Calculated properties

Crystal	Space group	Theory	Result	expt.
InTe (indium(II) telluride)	P6₃/mmc, #194	r2SCAN+rVV10	volume 30.0 Å³/atom	InTe (Fm-3m): volume 29.22 Å³/atom (diffraction)
NF₈Br	I4̄, #82	the Bethe-Salpeter equation for an X-ray absorption spectrum (on r2SCAN's bands)	Bethe–Salpeter N 1s photoabsorption cross section at the lowest-energy peak 30.517 Mb	-